First-principles data

W2Se3Te [P3m1, trigonal], +1.2% [1-100] uniaxial strain
functional: rev-vdW-DF2
lattice constant a: 3.388 Å
lattice constant c: 13.31 Å
density: 9.253 g/cm³
mean distance to the nearest neighbour: 2.582 Å
shortest distance from W to its first shell of neighbours: 2.549 Å
longest distance from W to its first shell of neighbours: 2.727 Å

HfGeO4 [I-4m2, tetragonal]
functional: GGA-PBE
lowest optical phonon at the zone centre (negative if imaginary): 134.3 cm⁻¹

Hg2Cd3S2Se3 [R3m, rhombohedral]
functional: Stillinger-Weber (force field)
remark: without LO-TO splitting
highest zone-center phonon: 361 cm-1

ZrPI [P3m1, trigonal]
functional: DFT-LDA
electron effective mass: 0.62 m_e

InGa5P6 [Cm]
functional: GGA-PBE
lattice constant a: 20.52 Å
lattice constant b: 3.946 Å
lattice constant c: 6.841 Å
density: 4.129 g/cm³
mean distance to the nearest neighbour: 2.393 Å
β of the conventional cell: 109.4 °

SnGe [P63/mmc, hexagonal]
functional: PET-MAD-S 1.6 (machine-learned potential)
volume: 24.5 Å³/atom

Ga3P2As [P3m1, trigonal], +2.25% [0001] uniaxial strain
functional: DFT-LDA
lattice constant a: 3.846 Å
lattice constant c: 9.673 Å
density: 4.637 g/cm³
mean distance to the nearest neighbour: 2.365 Å
shortest distance from As to its first shell of neighbours: 2.395 Å
longest distance from As to its first shell of neighbours: 2.455 Å

Pd5CuSn6 [P-3m1, trigonal], at the lattice parameters of Au5CuSn6
functional: WC
density of states within about 0.4 eV of the Fermi level: 0.479 states/eV per atom

Zr3Mn8Si [P3m1, trigonal], +1.2% [0001] uniaxial strain
functional: GGA-PBEsol
density of states within about 0.4 eV of the Fermi level: 1.210 states/eV per atom
spin polarisation near the Fermi level: 1.43 %
largest spin moment on one atom: 0.739 μB
energy relative to the unstrained cell: 1.069 meV/atom
uniaxial stress, positive in tension: 2.378 GPa

Mg3Zn3W2N8 [Pm, monoclinic]
functional: SevenNet-l3i5 (machine-learned potential)
volume: 13.0 Å³/atom

Mg2PBr [P3m1, trigonal], biaxially strained by -1.2% in the (0001) plane
functional: GGA-PBE
lowest optical phonon at the zone centre (negative if imaginary): 68.37 cm⁻¹

Ca2InN [Cmcm, orthorhombic]
functional: DFT-LDA
formation energy: -1.10 eV/atom

ZrAl5C6 [C2/m, monoclinic]
functional: MACE-MPA-0 (machine-learned potential)
bulk modulus: 163 GPa

BiSb3S3Te3 [R3m, rhombohedral]
functional: PBE+D3(BJ)
electron effective mass: 0.19 m_e

1T-HfTe2 [P-3m1]
functional: DFT-LDA
volume: 27.4 Å³/atom

ScN [P63/mmc, hexagonal], +1.5% (0001) biaxial strain, out-of-plane dimension fixed
functional: optB88-vdW
computed band gap: 0.51 eV
expt.: unstrained ScN (Fm-3m): band gap = 0.9 eV

CdTa2O6 [C2/m]
functional: GGA-PBEsol
formation energy: -2.53 eV/atom

Sc2Cd3SnO8 [Cm], +1% uniaxial strain along [001]
functional: revTPSS
hole mass (harmonic mean over directions): 3.483 m_e

AgInS2 [R3m]
functional: GGA-PBEsol
density: 5.574 g/cm³
mean distance to the nearest neighbour: 2.499 Å
lattice constant a: 3.832 Å
lattice constant c: 20.16 Å
shortest distance from Ag to another atom: 2.394 Å
expt.: AgInS2 (chalcopyrite, I-42d): density = 5 g/cm³ (low-temperature form)

Sr2TiZrSe6 [P4/mmm]
functional: GGA-PBEsol
formation energy: -1.36 eV/atom

TiTa [Cmmm, orthorhombic], biaxially strained by +3% in the (001) plane
functional: GGA-PBE
density of states within about 0.2 eV of the Fermi level: 1.816 states/eV per atom
mean Fermi velocity: 3.440 10⁵ m/s
energy relative to the unstrained cell: 17.63 meV/atom
mean in-plane stress, positive in tension: 4.953 GPa

MnCr2O4 [F-43m, cubic], biaxially strained by -2% in the (001) plane
functional: SevenNet-0 (machine-learned potential)
volume: 11.2 Å³/atom
expt.: unstrained MnCr2O4 (Fd-3m): volume = 10.72 Å³/atom (diffraction)

alpha-NiS [P63/mmc, hexagonal], +2.4% (0001) biaxial strain, out-of-plane dimension fixed
functional: r²SCAN
lowest optical phonon at the zone centre (negative if imaginary): 81.20 cm⁻¹

Hf3S5Te, free-standing 2D crystal
functional: HSE06@PBE
electron affinity: 4.57 eV

PtAl3 [R-3m, rhombohedral]
functional: GGA-PBE
density of states within about 0.2 eV of the Fermi level: 0.323 states/eV per atom
mean Fermi velocity: 6.228 10⁵ m/s

CuGaAsCl [Cc, monoclinic], +1.5% [010] uniaxial strain
functional: GGA-PBE
energy relative to the unstrained cell: 0.950 meV/atom
uniaxial stress, positive in tension: 0.859 GPa

InW3 [Fm-3m, cubic]
functional: r²SCAN
volume: 16.7 Å³/atom

SnSi7 [Amm2, orthorhombic]
functional: PET-OMat-S (machine-learned potential)
formation energy: 0.08 eV/atom

SnSiGe2 [Cm, monoclinic], biaxially strained by -2% in the (100) plane
functional: PET-OMAD-S (machine-learned potential)
volume: 24.0 Å³/atom

Co3NiSi4 [R3, rhombohedral], biaxially strained by -1.5% in the (0001) plane
functional: WC
volume: 10.6 Å³/atom

Rb2NaSbCl6 [Fm-3m, cubic], at the lattice parameters of Rb2CuSbCl6
functional: optB88-vdW
electron effective mass: 0.55 m_e

rock salt MgS
functional: optB88-vdW
volume: 18.0 Å³/atom
expt.: volume = 17.61 Å³/atom (diffraction)